Computed values

* Pd₂Mg₃ (space group P-3m1, trigonal): HSE volume per atom 19 Å3/atom
* trigonal Li₂ZrF₆: B1WC volume per atom 11 Å3/atom [observed: volume 11.09 Å³/atom (diffraction)]
* CsN₂ (space group I4/mmm, tetragonal): WC volume per atom 24 Å3/atom
* MgNbVO2F8 (space group Cm): MACE-MPA-0+D3(BJ) (machine-learned potential) (remark: doubtful: it relaxed to a cell whose proportions differ from the given one's by over 8%) volume per atom 17 Å3/atom
* InSnSb (space group P6₃mc, hexagonal): HSE volume per atom 30 Å3/atom
* ZrTiTa₂Mo₆ (space group Amm2, orthorhombic), (001) biaxial strain, ε = -1%: r²SCAN volume per atom 16 Å3/atom
* Sc₃InYN₅ (space group Imm2, orthorhombic): PBE0 volume per atom 12 Å3/atom
* MgHgZn₂Te₄ (space group R3m, rhombohedral): r²SCAN volume per atom 32 Å3/atom
* Y₂CuIn (space group P4/mmm, tetragonal): BEEF-vdW volume per atom 24 Å3/atom
* full-Heusler TiRu₂Sn: rSCAN volume per atom 15 Å3/atom
* Hf₃SSe₅ (space group P31m, trigonal): rVV10 volume per atom 25 Å3/atom
* WNb₂Rh₃ (space group P4/mmm, tetragonal): GGA-PBEsol volume per atom 15 Å3/atom
* HfS (space group I4₁md, tetragonal): optB86b-vdW volume per atom 17 Å3/atom
* TiAg₃ (space group P6₃/mmc, hexagonal), (0001) biaxial strain, ε = +1%: EAM (force field) volume per atom 18 Å3/atom
* Co₃Pt₃Ni₂ (space group Fmmm, orthorhombic): EAM (force field) volume per atom 12 Å3/atom
* ScAg (space group Cmcm, orthorhombic): GGA-PBEsol volume per atom 20 Å3/atom [observed: ScAg (Pm-3m): volume 19.86 Å³/atom (diffraction)]
* BS (space group P-3m1): r²SCAN+rVV10 volume per atom 14 Å3/atom
* ordered Si₀.₅Ge₀.₅ (space group P-6m2, hexagonal), P = 1.5 GPa: r²SCAN volume per atom 21 Å3/atom
* Ti₂ZnSn (space group C2/m, monoclinic): PET-OMat-S (machine-learned potential) volume per atom 17 Å3/atom
* Zn₂Ge₂P₂SbAs (space group P1, triclinic): DFT-LDA volume per atom 22 Å3/atom
* Mg₆TeS₄Se (space group Cm, monoclinic): GGA-PBEsol volume per atom 25 Å3/atom
* TiAgZnAl (space group F-43m, cubic): HSE03+SOC volume per atom 16 Å3/atom
* hexagonal perovskite Ba₅Ta₄O₁₅, uniaxially strained by +0.8% along [1-100]: GGA-PBEsol volume per atom 14 Å3/atom [observed: unstrained Ba5Ta4O15 (P-3m1): volume 14.29 Å³/atom (298 K, diffraction)]
* HfZr₂C₃ (space group P3m1, trigonal): MACE-MPA-0 (machine-learned potential) volume per atom 16 Å3/atom
* WRuN₂ (space group P3m1, trigonal): GGA-PBEsol volume per atom 11 Å3/atom
* BeZn₂Se₃ (space group P3m1, trigonal): GGA-PBEsol volume per atom 21 Å3/atom
* Cu2AlBSe4 (space group I-4): AM05 volume per atom 20 Å3/atom
* L10 PtPd (space group P4/mmm): EAM (force field) volume per atom 15 Å3/atom
* BaZrP2O8 (space group P-3m1): BEEF-vdW volume per atom 16 Å3/atom
* Hf₂Ge (space group I4/mcm, tetragonal), uniaxially strained by +1.5% along [100]: rev-vdW-DF2 volume per atom 19 Å3/atom
* Sr2RuInO6 (space group Fm-3m): HSE12s (remark: not the ground state) volume per atom 13 Å3/atom
* WNb₃Si₃Ge (space group Pm, monoclinic): PET-OMat-S (machine-learned potential) volume per atom 16 Å3/atom